First-principles data

| Compound | Symmetry | System | Theory | Remark | Result | expt. |
|---|---|---|---|---|---|---|
| Ga5NiLu | P4/mmm, no. 123 | - | hybrid DFT (HSE06) | - | density of states within about 0.2 eV of the Fermi level 0.337 states/eV per atom | - |
| MnO2 | Pnnm, no. 58 | - | DFT (PBEsol) | - | density of states within about 0.2 eV of the Fermi level 0.244 states/eV per atom; largest spin moment on one atom 2.423 μB | MnO2 (rutile, P42/mnm): ordered moment = 2.34 μB (for Mn, neutron scattering) |
| C12H16Cl2AuN4O2 | P-1, no. 2 | external pressure of 2 GPa | optB88-vdW | doubtful: the average over energy may be far from the value at the Fermi level itself, and can even change the other way | density of states within about 0.4 eV of the Fermi level 0.073 states/eV per atom | - |
| Ta | Pm-3n, no. 223 | - | DFT (LDA) | - | density of states within about 0.2 eV of the Fermi level 1.059 states/eV per atom | - |
| Ti3MoMn4 | Fmmm | - | SevenNet-0 (machine-learned potential) | without LO-TO splitting | highest zone-center phonon 292 cm-1 | - |
| Kr | Fm-3m, no. 225 | external pressure of 1.5 GPa | rVV10 | - | volume 36 Å³/atom | - |
| Zr3O | P6322, no. 182 | -0.5% biaxial strain parallel to (0001) | optB86b-vdW | - | density of states within about 0.2 eV of the Fermi level 0.720 states/eV per atom | - |
| CdGaCsCl6 | P312, no. 149 | - | hybrid DFT (HSE06) | - | theoretical band gap 5.0 eV | - |
| Cs2NaAgF6 | Fm-3m | - | DFT (PBEsol) | - | lowest optical phonon at the zone centre (negative if imaginary) -72.80 cm⁻¹ | - |
| GeS2 | I-42d, no. 122 | +2% biaxial strain parallel to (100) | PBEsol+D3(BJ) | - | hole mass (harmonic mean over directions) 0.505 m_e; energy relative to the unstrained cell 3.721 meV/atom; mean in-plane stress, positive in tension 1.332 GPa | - |
| VC | P63/mmc, no. 194 | starting from the NiAs-type structure | PET-MAD-S 1.6 (machine-learned potential) | - | formation energy -0.4 eV/atom | VC (Fm-3m): formation enthalpy = -100.9 kJ/mol (298 K) |
| BiAsTe3 | P21/m | - | DFT (r2SCAN) | - | volume 34 Å³/atom | - |
| YZnPS | R-3m | - | HSE06+D3 | - | theoretical band gap 1.8 eV | - |
| Au2ZnGeSe4 | Pmn21 | - | DFT (PBEsol) | doubtful: the gap is so narrow that the bands may be inverted | electron effective mass 0.21 m_e | - |
| Zn4SnSSe4 | R3m, no. 160 | - | DFT (LDA) | - | density of states within about 0.2 eV of the Fermi level 0.117 states/eV per atom | - |
| AlGaB2As4 | Imm2, no. 44 | - | DFT (r2SCAN) | - | theoretical band gap 0.3 eV | - |